Calculations on Co substituting for Ni in Pd3Ni (I4/mmm) (1 in 8) with DFT (r2SCAN) yield an energy of substitution of -0.13 eV.
Calculations on Fe substituting for Ni in wolframite-type NiMoO4 (P2/c) (1 in 4) with hybrid DFT (HSE06) (remark: not the ground state; doubtful: it includes the strain energy of another functional's geometry) yield an energy of substitution of -0.12 eV.
With DFT-PBEsol, we obtain for the (100) face of TiMnO4 (I-4m2, #119) (3.7-Å-thick slab) an ionisation energy of 6.33 eV.
Calculations on a neutral missing Ti atom in Ti4CoBi2 (C2/c, #15) (vs. pure elements, 28 atoms/cell) with DFT (r2SCAN) yield a formation enthalpy of 1.93 eV.
With hybrid DFT (HSE06), we obtain for Pt5Zn4Ga (P4/mmm, #123) a DOS near EF (about ±0.2 eV) of 0.191 states/eV per atom.
With SevenNet-0 (machine-learned potential), we obtain for Mg8Bi (I4/mmm) a V/N of 23.9 Å3/atom.
With hybrid DFT (HSE06), we obtain for the (111) surface of V (Im-3m) (16.2 Å film) a DOS near EF (about ±0.2 eV) of 1.066 states/eV per atom.
As measured, Ba2Mn3As2O2 (I4/mmm) has a = 4.248, c = 19.77 Å. With DFT-PBEsol, we obtain for Ba2Mn3As2O2 (I4/mmm) (remark: not the ground state) a unit-cell parameter a of 3.912 Å, a lattice constant c of 20.38 Å, a mass density of 6.616 g/cc, a ⟨dNN⟩ of 2.317 Å and a minimum atomic pair distance r_min of 1.956 Å.
With r2SCAN+SOC, we obtain for the (110) face of YScRhPt (P4mm, #99) (7.0-Å-thick slab) a work function Φ of 3.68 eV.
Calculations on the (11-20) face of ordered In0.4Al0.6P (R3m, #160) (6.0-Å-thick slab) with HSEsol yield an ionisation energy of 5.99 eV.
Calculations on H2Al2TeSeO10 (C2, #5) with DFT (r2SCAN) yield an average distance d_avg from Te to the 4 nearest atoms of 1.806 Å and an average distance d_avg from Se to the 4 nearest atoms of 1.650 Å.
Calculations on Mo-site Co in Cr3Si-type Mo3Al (dopant: Co, 16.7%) with r2SCAN+SOC yield a DOS near EF (about ±0.4 eV) of 0.582 states/eV per atom, a total spin moment per cell of 1.534 μ_B, a maximum site-projected spin moment of 1.446 μ_B and a maximum absolute m_orb over all atomic sites of 0.057 μ_B.
Calculations on a neutral missing P atom (site 1 of 2) in In6NP2As3 (P1, #1) (24 atoms/cell) with DFT (r2SCAN) yield an average outward displacement of the defect's nearest neighbors of -0.156 Å and a maximum atomic displacement in the host lattice of 0.635 Å.
Calculations on a (100) thin film of CaMgGa2Al (thickness ~11 Å, Sn replacing the outermost Al atoms) with DFT (r2SCAN) yield a DOS near EF (about ±0.2 eV) of 0.378 states/eV per atom.
Calculations on Ti3Se5Te (P31m, #157) with r2SCAN+D3(BJ) yield a V/N of 22.8 Å3/atom.
Calculations on ordered ZrBr1.5Cl0.5I2 (P1, #1) with HSE06+D3 yield a mixing energy relative to ZrBr2I2 and ZrCl2I2 in the C2/c structure of -0.030 meV per atom.